When ZrS2Br2 (C2/m) is calculated with rVV10, the computed direct band gap is 1.373 eV.
We ran PET-OMAD-S (machine-learned potential) on the (001) ZrBi surface (P4/nmm) (18.8-Å-thick slab) and found that its surface energy is 0.3 J m⁻².
We ran PBEsol on SrP3 (C2/m) and found that its volume is 21 Å3/atom.
We ran r2SCAN+rVV10 on MoVPtWSe8 (P2) and found that its density of electronic states g(E) within roughly 0.4 eV on either side of the Fermi level is 0.415 states/eV per atom.
When Pb at the As position in SrFe2PAs (I4mm) (sublattice concentration 1/5) is calculated with SCAN+rVV10, the substitutional energy is 2.4 eV.
When a neutral Rh monovacancy (next to 12 Rh) in FeRh4 (I4/mmm) (25-atom supercell) is calculated with HSEsol (remark: not the ground state), the largest atomic spin magnetic moment is 3.611 Bohr magnetons.
When a neutral Zr monovacancy (next to 6 N) in Zr8Ge2C3N3 (P-3m1) (48-atom supercell) is calculated with optB86b-vdW, the density of electronic states g(E) within roughly 0.4 eV on either side of the Fermi level is 0.295 states/eV per atom.
When substitutional Gd in bcc vanadium metal (sublattice concentration 1/32) is calculated with PBEsol, the length of lattice vector a is 2.982 angstrom, the average of the 8 shortest interatomic distances from the doping site is 2.703 angstrom and the lattice volume change on a per-atom basis is 2.372 %.
We ran HISS on the (11-20) surface of HgZn3S4 (P3m1) (3.9 Å film) and found that its conduction band minimum below the vacuum level is 3.2 eV.
We ran r2SCAN on a neutral As vacancy (next to 4 In) in In5AlN4As2 (P3m1) (36-atom cell, from the pure elements) and found that its E_f is -0.9 eV.
When the (110) surface of NbRu2RhAl2 (P4mm) (4.3 Å film) is calculated with r2SCAN, the surface energy is 2.3 J m⁻².
When a neutral H interstitial in Rb2KCoH6 (Fm-3m) (40-atom cell, from the pure elements) is calculated with r2SCAN+rVV10, the E_f is 1.6 eV.
When As at the Se position (next to 3 Cr and 1 Ni) in InCr4NiSe8 (I-4m2) (sublattice concentration 1/16) is calculated with PBEsol+DMFT, the maximum dynamically screened moment of a d shell in the paramagnetic state is 3.261 Bohr magnetons and the largest unscreened (instantaneous) d-shell local moment is 3.483 Bohr magnetons.
We ran HISS on Ga at the Ge position in Pd2Ge (I4/mmm) (sublattice concentration 1/8) and found that its density of electronic states g(E) within roughly 0.4 eV on either side of the Fermi level is 0.335 states/eV per atom.
When the (11-20) Ti2NbMoC4 surface (R-3m) (4.6-Å-thick slab) is calculated with HISS (remark: doubtful: it includes the strain energy of another functional's geometry), the surface energy is 3.8 J m⁻².
When the (10-11) surface of AlB2 (P6/mmm) (6.1 Å film) is calculated with LDA, the density of electronic states g(E) within roughly 0.2 eV on either side of the Fermi level is 0.289 states/eV per atom.
We ran PBEsol on Mg substituting for Al (next to 4 N) in Al3N2As (P63mc) (1 in 24) and found that its density of electronic states g(E) within roughly 0.4 eV on either side of the Fermi level is 0.128 states/eV per atom.
We ran r2SCAN+D3(BJ) on neutral antisite Hg on the Rb sublattice in Rb2PdHg2Cl8 (C2/m) (26-atom supercell, referenced to the pure elements) and found that its E_f is 4.6 eV.
When MoWO6 (P1) is calculated with PBEsol, the enthalpy of formation is -2.1 eV per atom.
We ran Hartree-Fock on Pb at the Ag position in K2AgCuTe2 (P-6m2) (sublattice concentration 1/4) (remark: doubtful: a missing or small moment may come from starting with too little spin, or none) and found that its computed widest gap in the density of states around E_F is 4.709 eV and its computed occupied-unoccupied gap is 0.000 eV.
We ran HSE06 on the (110) half-Heusler YbPdBi surface (7.0-Å-thick slab) and found that its density of electronic states g(E) within roughly 0.2 eV on either side of the Fermi level is 0.750 states/eV per atom.
We ran LDA on a neutral N monovacancy (site 6 of 6) in GaAl3N3P (Cm) (32-atom supercell) and found that its computed occupied-unoccupied gap is 0.000 eV.
When the (001) C54 RuAl2 surface (6.6-Å-thick slab) is calculated with LDA, the computed band gap E_g is 0.0 eV. Experiment gives bulk RuAl2 (Fddd) a band gap of 0.3 eV (polycrystal, 95% dense, Arrhenius fit of resistivity above 500 K).
We ran r2SCAN on Pd at the Co position in TiTaRuCo (Pmmm) (sublattice concentration 1/8) and found that its substitutional energy is 0.4 eV.
We ran MACE-MPA-0 (machine-learned potential) on Ag3Cu4 (I4/mmm) and found that its Hill-averaged shear modulus G_H is 24.66 GPa, its polycrystalline Young's modulus (Hill) is 68.36 GPa, its elastic stiffness c11 is 125.3 GPa, its elastic stiffness c12 is 74.84 GPa, its elastic stiffness c13 is 97.94 GPa and its elastic stiffness c33 is 105.5 GPa.
When the (100) surface of TaRuCu2 (I4/mmm) (9.1 Å film) is calculated with N12, the density of electronic states g(E) within roughly 0.2 eV on either side of the Fermi level is 0.588 states/eV per atom.
We ran LAK on Hf3Zr3GaBi2 (P-62m) (remark: doubtful: it includes the strain energy of another functional's geometry) and found that its Hf6GaBi2–Zr6GaBi2 mixing energy (P-62m endmembers as reference) is -53.29 meV atom⁻¹.
When the (11-20) NiAuIn2 surface (P-3m1) (8.3-Å-thick slab) is calculated with MS0, the density of electronic states g(E) within roughly 0.2 eV on either side of the Fermi level is 0.422 states/eV per atom.
When C substituting for N (site 4 of 4) in HfZr7N8 (C2/m) (1 in 24) is calculated with r2SCAN+SOC (remark: doubtful: it includes the strain energy of another functional's geometry), the substitutional energy is 1.2 eV.
When Ta4Mo3Ir (Pmmm) is calculated with WC, the computed band gap E_g is 0.0 eV.
When Sn at the Hf position in hafnium pentatelluride (Cmcm) (sublattice concentration 1/6) is calculated with r2SCAN+rVV10 (remark: doubtful), the substitutional energy is 3.8 eV.
We ran r2SCAN+rVV10 on LiCuRuBr6 (R3) and found that its net magnetization is 0.2 μ_B/atom.